Calculated properties

Experimentally, unstrained Ni3Nb (I4/mmm) has a volume of 12.14 Å³/atom (diffraction). With PET-OMat-S (machine-learned potential), we obtain for gamma''-Ni$_{3}$Nb (I4/mmm) (+0.5% uniaxial strain parallel to [110]) a mean atomic volume of 12.4 Å³/atom.
Calculations on KTlS5 (Cm) (on the lattice of RbTlS5) with DFT (PBEsol) yield a frequency of the lowest Γ-point optical mode (negative values denote imaginary frequencies) of 40.50 cm-1, an average electronic part of the relative permittivity of 5.772 and a directionally averaged long-wavelength refractive index of 2.403.
With r2SCAN+D4+SOC, we obtain for the silver bismuth sulfide Ag$_{3}$BiS$_{4}$ (I$\bar{4}$2m) a mean atomic volume of 24.6 Å³/atom.
In experiments on CuSrSeF (P4/nmm), the volume is 18.25 Å³/atom (diffraction). Calculations on CuSrSeF (P4/nmm) with DFT (PBEsol) yield a mean atomic volume of 17.6 Å³/atom.
With SevenNet-0 (machine-learned potential), we obtain for the calcium lead fluoride CaPbF$_{6}$ (R$\bar{3}$) (remark: doubtful: it relaxed to a cell whose proportions differ from the given one's by over 8%) a C44 of 26.88 GPa, a Poisson's ratio (Voigt–Reuss–Hill average) of 0.126, a longitudinal sound velocity v$_{l}$ (polycrystalline) of 2.981 km/s, a shear sound speed (polycrystalline) of 1.950 km/s and an elastic Debye temperature θ$_{D}$ of 237.7 K.
Calculations on Zn$_{3}$HgSe$_{2}$Te$_{2}$ (R3m) (+2% uniaxial strain parallel to [1$\bar{1}$00]) with DFT (PBEsol) (remark: without LO-TO splitting) yield a top zone-centre optical mode of 219 cm-1.
Calculations on ordered Zr$_{0.5}$Ti$_{0.5}$Te$_{2}$ (P2/m) with r2SCAN+rVV10 (remark: doubtful) yield a density of electronic states g(E) within roughly 0.2 eV on either side of the Fermi level of 0.306 states/eV per atom.
Experimentally, NbGaO4 (C2) has a volume of 12.59 Å³/atom (diffraction). With vdW-DF2, we obtain for wolframite-type NbGaO$_{4}$ a mean atomic volume of 11.5 Å³/atom.
With PET-OMat-S (machine-learned potential), we obtain for YAg2Al (Fm-3m) a mean atomic volume of 20.0 Å³/atom.
With PET-OMat-S (machine-learned potential), we obtain for the Ba-Ni-Li compound Ba$_{2}$NiLi (R3m) a mean atomic volume of 37.1 Å³/atom.
Calculations on the Ca-La-In compound CaLaIn$_{4}$ (Imm2) (-3% uniaxial strain parallel to [100]) with r2SCAN meta-GGA yield a density of electronic states g(E) within roughly 0.2 eV on either side of the Fermi level of 0.496 states/eV per atom, an E(ε) − E(0) of 5.743 meV atom⁻¹ and a σ (uniaxial, tension positive) of -2.203 GPa.
Calculations on ordered Cd$_{0.25}$Zn$_{0.75}$Se (Amm2) with r2SCAN meta-GGA yield a frequency of the lowest Γ-point optical mode (negative values denote imaginary frequencies) of 16.68 cm-1, a lattice thermal conductivity (κ$_{xx}$ + κ$_{yy}$ + κ$_{zz}$)/3 at room temperature of 3.366 W/(m·K) and an isotopically pure lattice thermal conductivity κ$_{pure}$ at room temperature, averaged over x, y and z of 3.418 W/(m·K).